trigonal ZrTa2C3 [P-3m1]
functional: PET-OMat-S (machine-learned potential)
E_f: -0.77 eV atom⁻¹

trigonal MoSi3C4 [P3m1]
functional: LDA
volume: 10.8 Å^3/atom

cubic Ga4P3N [P-43m]
functional: GGA-PBEsol
ΔE_mix vs. F-43m GaP and F-43m GaN: 153.3 meV/atom

tetragonal CuPt [P4/mmm]
functional: PET-OMAD-S (machine-learned potential)
Debye temperature derived from elastic moduli: 278.1 K
experimental value: CuPt (R-3m): Debye temperature 314 K (from the low-temperature heat capacity, on a sample with 50.44 at.% Pt)

orthorhombic NbTiMo2 [Cmmm], on the lattice of NbWMo2
functional: AM05
N(E) within ~0.2 eV of EF: 1.092 states/eV per atom
average Fermi velocity: 3.961 10⁵ m/s

orthorhombic VMoN2 [Imm2]
functional: GGA-PBE
volume: 9.4 Å^3/atom

zinc-blende CdSe [F-43m], +2.4% biaxial strain in the (111) plane, other dimensions held
functional: rSCAN
harmonic average of the effective mass of holes over crystal directions: 0.235 m_e
experimental value: unstrained CdSe (P63mc): hole mass 0.6 m_e

B1 sodium fluoride
functional: PBE+D3(BJ)
volume: 12.2 Å^3/atom
experimental value: volume 12.49 Å³/atom (341 K, diffraction)